First-principles data

compound & symmetry & system & theory & remark & result & measured \\
\hline
K3InBr4 & I4/mmm & - & r2SCAN-L & - & enthalpy of formation -1.71 eV per atom & - \\
Sn2SiSe3S & Cm & - & hybrid DFT (HSE06) & - & mean nearest-neighbour distance of Se 2.272 Å; mean nearest-neighbour distance of S 2.148 Å & - \\
In4NAs3 & P21 & Al substituting for In (site 2 of 4), 1 in 16 & hybrid DFT (HSE06) & - & ΔE$_{sub}$ -0.75 eV & - \\
Ca$_2$MgPt$_4$Ge$_3$ & C222 & Pt-site Au (site 2 of 3), site fraction 1/12 & DFT (r2SCAN) & - & ΔE$_{sub}$ 1.03 eV & - \\
L12 CrPt$_3$ & Pm$\bar{3}$m & - & DFT-LDA & - & atomic volume 14.1 A^3/atom & volume = 14.52 Å³/atom (diffraction) \\
Nb5B2P & Fmmm & C substituting for P, 1 in 4 & DFT (PBEsol) & - & ΔE$_{sub}$ 3.38 eV & - \\
Sc$_3$AlN$_2$ & P6$_3$/mmc & N-site As, site fraction 1/16 & DFT (r2SCAN) & - & lattice parameter a 3.237 Å; unit-cell edge length c 19.79 Å; average nearest-neighbor distance at the 6-coordinate dopant site 2.446 Å; change in average atomic volume 3.027 % & - \\
RhPt$_2$Zn$_4$ & I4/mmm & - & hybrid DFT (HSE06) & doubtful: it relaxed to a cell whose proportions differ from the given one's by over 8% & enthalpy of formation -0.60 eV per atom & - \\
Ca$_2$Sc$_3$Se$_6$ & C2/m & - & AM05 & doubtful: it includes the strain energy of another functional's geometry & enthalpy of formation -1.81 eV per atom & - \\
AgCoCl$_3$ & Cmc2$_1$ & - & EV93 & not the ground state & calculated bandgap 0.91 eV & - \\
LaAg3Zn2 & P63/mmc & - & PET-OMAD-S (machine-learned potential) & - & enthalpy of formation -0.18 eV per atom & - \\
Hf$_2$TiSnS$_8$ & P3m1 & neutral Sn-on-Hf antisite defect (site 2 of 2), calculated in a cell of 36 atoms & r2SCAN+D3(BJ) & - & average outward movement of the atoms coordinating the defect site 0.025 Å; maximum change in position of a host atom 0.027 Å & - \\
Cd$_2$Hg$_3$STe$_4$(010) slab & Cm & d$_{slab}$ = 4.5 Å & DFT (r2SCAN) & - & E$_{vac}$ − E$_{VBM}$ 5.48 eV & - \\
Ga$_8$Se$_5$S$_3$ & P3m1 & - & hybrid DFT (HSE06) & - & calculated max. energy gap near E$_F$ 2.045 eV; calculated energy of the lowest unoccupied state relative to the highest occupied state 2.045 eV & - \\
MgCd$_2$Cl$_6$ & C2/m & sheet, 2 ML & rVV10 & - & cleavage energy E$_{cl}$ 0.25 J m-2 & - \\
Ta$_2$W(11$\bar{2}$0) slab & P$\bar{3}$m1 & d$_{slab}$ = 9.1 Å & TM & - & work function 4.80 eV & - \\
PdAgZn$_2$ & Fm$\bar{3}$m & - & DFT (PBEsol) & - & electronic density of states near the Fermi level (within about 0.2 eV) 0.303 states/eV per atom; mean Fermi speed 11.63 10⁵ m/s; G$_{VRH}$ 29.83 GPa; VRH Young's modulus 83.59 GPa; elastic stiffness coefficient c$_{11}$ 147.7 GPa; elastic stiffness coefficient c$_{12}$ 137.4 GPa & - \\
Ca2MgNi4Sb3 & P-4m2 & - & DFT (r2SCAN) & - & electronic density of states near the Fermi level (within about 0.4 eV) 0.529 states/eV per atom & - \\
InGa4NAs4 & R3m & (11-20) surface, 5.9 Å film & DFT (r2SCAN) & - & E$_{vac}$ − E$_{VBM}$ 5.30 eV & - \\
Ca2Cu2PAs & P-6m2 & - & rev-vdW-DF2 & - & electronic density of states near the Fermi level (within about 0.4 eV) 0.216 states/eV per atom & - \\
MgCdZn$_6$S$_8$ & P$\bar{4}$2m & Zn-site In (site 1 of 3), site fraction 1/12 & hybrid DFT (HSE06) & doubtful: it includes the strain energy of another functional's geometry & ΔE$_{sub}$ 2.03 eV & - \\
IrAsTe(001) slab & P2$_1$/c & d$_{slab}$ = 15.5 Å & DFT (PBEsol) & - & E$_{vac}$ − E$_{VBM}$ 4.89 eV & - \\
Hf$_6$RuAl$_2$ & P$\bar{6}$2m & neutral Al vacancy defect, calculated in a cell of 27 atoms & hybrid DFT (HSE06) & - & electronic density of states near the Fermi level (within about 0.4 eV) 0.742 states/eV per atom & - \\
monoclinic InTaO$_4$ & - & Ta-site Pd, site fraction 1/4 & DFT (r2SCAN) & - & calculated max. energy gap near E$_F$ 1.575 eV; calculated energy of the lowest unoccupied state relative to the highest occupied state 0.116 eV & - \\